Calculated properties

We ran DFT (r2SCAN) on tetragonal CdBeF4 (I4_1/a) and found that its bulk modulus is 112 GPa.

We ran DFT (r2SCAN) on alpha-PbO2-type magnesium fluoride and found that its bulk modulus is 102 GPa. Experimentally, it has a bulk modulus of 69 GPa (α-PbO2 type).

We ran vdW-DF3-opt2 on Ca2Br3F (Pnma) and found that its bulk modulus is 19 GPa.

When delafossite silver aluminate (R-3m) is calculated with DFT (r2SCAN), the bulk modulus is 174 GPa.

When orthorhombic LuMnC2 (Pnma) is calculated with DFT (r2SCAN), the bulk modulus is 165 GPa.

When Fe4GaB4 (Immm) is calculated with DFT (r2SCAN), the bulk modulus is 229 GPa.

We ran DFT (r2SCAN) on SrMg2F6 (P-31m) and found that its bulk modulus is 74 GPa.

We ran r2SCAN+rVV10 on orthorhombic Na2RuONCl5 (Pmn2_1) and found that its bulk modulus is 21 GPa.

We ran r2SCAN+rVV10 on ScBr3Cl6 (R-3) and found that its bulk modulus is 7 GPa.

When columbite-type tin dioxide is calculated with DFT (r2SCAN), the bulk modulus is 200 GPa. Experiment gives it a bulk modulus of 208 GPa (powder, X-ray diffraction in a diamond anvil cell).

We ran DFT (r2SCAN) on trigonal Ce2ON2 (P-3m1) and found that its bulk modulus is 147 GPa.

When La2CoGaO6 (P4/m) is calculated with r2SCAN+U, the bulk modulus is 198 GPa.

When NaPbF3 (P63) is calculated with DFT (r2SCAN), the bulk modulus is 27 GPa.

We ran DFT (PBEsol) on cubic TiAu2Cd (Fm-3m) and found that its bulk modulus is 147 GPa.

When trigonal LiNi2Ga3 (P-3m1) is calculated with DFT (r2SCAN), the bulk modulus is 126 GPa.

When Ga2SnSiS6 (P1) is calculated with r2SCAN+rVV10, the bulk modulus is 28 GPa.

We ran DFT (r2SCAN) on tetragonal CaCu4P2 (P4_2/mnm) and found that its bulk modulus is 115 GPa.

When LuCuB4 (Cmmm) is calculated with DFT (r2SCAN), the bulk modulus is 191 GPa.

We ran DFT (r2SCAN) on LuFe2B6 (Immm) and found that its bulk modulus is 216 GPa.

When orthorhombic RbCuTe (Cmcm) is calculated with r2SCAN+rVV10, the bulk modulus is 16 GPa.

When BiTaO4 (C2/c) is calculated with DFT (r2SCAN), the bulk modulus is 116 GPa.

We ran DFT (r2SCAN) on orthorhombic yttrium fluorosulfide (YSF) (Pnma) and found that its bulk modulus is 88 GPa.

When CeRh4B4 (P42/nmc) is calculated with DFT (r2SCAN), the bulk modulus is 243 GPa.

We ran r2SCAN+rVV10 on monoclinic potassium iodate (KIO3) (Cc) and found that its bulk modulus is 32 GPa.

When tetragonal SrPd2As2 (I4/mmm) is calculated with DFT (r2SCAN), the bulk modulus is 90 GPa.

When tetragonal YNi4P2 (P4_2/mnm) is calculated with DFT (r2SCAN), the bulk modulus is 182 GPa.

We ran r2SCAN+rVV10 on SiB3N3H4 (P21/c) and found that its bulk modulus is 65 GPa.

When orthorhombic AgMgAuO4 (Imma) is calculated with DFT (r2SCAN), the bulk modulus is 76 GPa.

When chalcopyrite zinc silicon phosphide (I-42d) is calculated with r2SCAN+rVV10, the bulk modulus is 96 GPa. In the lab, it shows a bulk modulus of 97.5 GPa (powder).

When orthorhombic perovskite neodymium indate is calculated with DFT (r2SCAN), the bulk modulus is 164 GPa.

When Th6Si5Te3 (R-3m) is calculated with DFT (r2SCAN), the bulk modulus is 83 GPa.

We ran DFT (r2SCAN) on cubic YbAg5 (F-43m) and found that its bulk modulus is 82 GPa.